Calculated properties

DFT (PBEsol) run on BaSrCaMg (P4mm), 1 + 1 superlattice finished: average DOS within approximately ±0.4 eV of the Fermi level = 1.174 states/eV per atom, maximum zone-centre phonon frequency ω_max of the modelled cell = 164.4 cm⁻¹
HSE06 hybrid DFT run on Mo2Nb2C3 (R3m, rhombohedral), (4,4) superlattice finished: V/N = 11.7 Å^3/atom
AK13 run on gallium(III) nitride (GaN) finished: average electron effective mass = 0.22 m_e [experimental value: electron mass 0.2 m_e (wurtzite)]
r2SCAN+SOC run on Ir2Sn2SeS (Pc), 2 + 2 superlattice finished: hole eff. mass (directional harmonic avg.) = 0.271 m_e
PBEsol+DMFT run on SnAgCo2 (P4/mmm, tetragonal) finished: maximum long-time d-shell magnetic moment in the paramagnetic phase = 0.614 μB, largest instantaneous d-electron local moment = 1.478 μB, quasiparticle mass renormalization = 2.145
r2SCAN+rVV10 run on Bi2Pb2S5, freestanding sheet, two monolayers in the same orientation, sulfur above bismuth finished: ionisation energy = 6.30 eV
r2SCAN meta-GGA run on NbB2 (R-3m) finished: V/N = 9.9 Å^3/atom
MS0 run on Sc2Hf4AsP (Amm2), 1 + 1 superlattice finished: average DOS within approximately ±0.4 eV of the Fermi level = 0.766 states/eV per atom
evGW0@r2SCAN run on In2BrCl (Pmmn, orthorhombic), (2,2) superlattice finished: theoretical electronic band gap = 1.88 eV
DFT (PBEsol) run on Sn2Ti3Zr3 (P-3m1, trigonal), (2,2) superlattice finished: reflectance at 589 nm = 53.71 %, index of refraction n for 589 nm light = 3.042, extinction coefficient at 589 nm = 3.154, index of refraction n for 193 nm light = 1.462, extinction coefficient at 193 nm = 2.509
r2SCAN-L run on Ni2ZrGe2 (I4/mmm, tetragonal) (remark: doubtful: it includes the strain energy of another functional's geometry) finished: ΔE_f = -0.52 eV atom⁻¹
r2SCAN meta-GGA run on A15 Ta3Ge (Pm-3n) finished: V/N = 17.1 Å^3/atom
MS0 run on MnTa4P (P4/mcc, tetragonal) finished: average DOS within approximately ±0.4 eV of the Fermi level = 0.920 states/eV per atom
PBEsol+SOC run on Ti2FeRh (Fm-3m) finished: net spin moment = 0.14 Bohr magnetons per atom
B1WC run on Pb2Sb2O4ICl (Amm2, orthorhombic) finished: theoretical electronic band gap = 2.81 eV
v2-sregTM run on B19 AuTi martensite finished: net spin moment = 0.49 Bohr magnetons per atom
r2SCAN meta-GGA run on cubic perovskite CaNbO3 (Pm-3m) finished: average DOS within approximately ±0.4 eV of the Fermi level = 0.242 states/eV per atom
DFT (PBEsol) run on Ti2ZrHfGe2 (P21/m, monoclinic), (2,2) superlattice finished: theoretical electronic band gap = 0.00 eV
rMS-RPBEl run on CrB-type YGe (remark: doubtful: it includes the strain energy of another functional's geometry) finished: ΔE_f = -0.95 eV atom⁻¹
BLYP run on AlScCu2O4 (R-3m, rhombohedral), (1,1) superlattice finished: ΔE_f = -2.34 eV atom⁻¹
SevenNet-0 (machine-learned potential) run on nickel digermanide (NiGe2) (Fm-3m, cubic) finished: Voigt–Reuss–Hill shear modulus = 17.26 GPa, Hill-averaged Young's modulus = 48.98 GPa, C11 = 126.7 GPa, C12 = 87.19 GPa, C44 = 15.77 GPa, maximum zone-centre phonon frequency ω_max of the modelled cell = 189.3 cm⁻¹
HSE06 hybrid DFT run on Ir2W (C2/m, monoclinic) finished: theoretical electronic band gap = 0.00 eV
DFT (PBEsol) run on molybdenum monoarsenide (MoAs) (P-6m2, hexagonal) finished: average DOS within approximately ±0.4 eV of the Fermi level = 0.472 states/eV per atom
r2SCAN meta-GGA run on rock-salt zirconium mononitride finished: Poisson's ratio (Voigt–Reuss–Hill average) = 0.253, longitudinal wave velocity of the polycrystalline aggregate = 8.085 km s⁻¹, transverse sound velocity v_t of the polycrystalline aggregate = 4.651 km s⁻¹, elastic Debye temperature θ_D = 670.4 K [experimental value: Poisson's ratio 0.25, Debye temperature 515 K (calorimetric, heat capacity)]